cubic TiPbO3 (Pm-3m); hybrid DFT (HSE06); theoretical E_g 2.6 eV
InGaTe2 (P-3m1); hybrid DFT (HSE06); theoretical E_g 0.6 eV
Na2H2OTe (Pm), -3% [010] uniaxial strain, lateral dimensions fixed; HSE06@PBE; theoretical E_g 2.2 eV
ZrHfSr2N4 (C2/m); DFT-PBE; theoretical E_g 0.3 eV
InBN2 (P-6m2); vdW-DF (remark: doubtful: it relaxed to a cell whose proportions differ from the given one's by over 8%); theoretical E_g 0.0 eV
AgLiF2 (R-3m); DFT-PBEsol; theoretical E_g 1.6 eV
SnPbTe2 (Pmma); DFT-PBEsol; theoretical E_g 0.0 eV
Hg4S3Te (P-4m2), atomic ordering with P-4m2 symmetry; DFT-PBEsol; theoretical E_g 0.0 eV
Ni3Pt2Co3 (P-4m2), biaxial ε_∥ = +0.8%, (001) plane; DFT (LDA); theoretical E_g 0.0 eV
Ga2In6Te7S (Amm2), +2% axial strain in the [100] direction; DFT (LDA); theoretical E_g 0.0 eV
WMoTe4 (P-6m2); DFT (r2SCAN); theoretical E_g 0.9 eV
NiMg3O4 (Pm-3m); hybrid DFT (HSE06); theoretical E_g 5.0 eV
ZrHfO4 (C2/m), biaxial ε_∥ = +1%, (010) plane; HSE06@PBE; theoretical E_g 5.3 eV
BiTeI, ultrathin sheet; DFT (r2SCAN); theoretical E_g 1.8 eV
ZnCdSiO4 (Imma); mBJ; theoretical E_g 3.2 eV
Al3GaO6 (R-3); HSE06@PBE; theoretical E_g 6.3 eV [experiment: Al3GaO6 (alloy, R-3c): band gap 7.88 eV (film, XPS energy-loss onset)]
rutile HfO2; hybrid DFT (HSE06); theoretical E_g 5.5 eV [experiment: HfO2 (phase not stated): band gap 6.0 eV]
CdCaAsBr (Pmm2), at 2 gigapascals; DFT-PBE; theoretical E_g 0.0 eV
AgPF4 (Cmmm); HSE06@PBE; theoretical E_g 2.4 eV
ZrSiC2 (P63mc); HSE06@PBE; theoretical E_g 1.4 eV
Zn5CdSe3Te3 (P3m1); HSEsol; theoretical E_g 0.9 eV
Pb2SnTiO6 (Pmm2); mBJ; theoretical E_g 3.0 eV
CaMnC2O6 (R-3), on the lattice of CaMgC2O6; B3LYP; theoretical E_g 4.9 eV
TaN (P63/mmc), in the unit cell of TcN; r2SCAN+rVV10; theoretical E_g 0.0 eV [experiment: unstrained TaN (ε, hexagonal B35): band gap 0 eV (a metal, no gap)]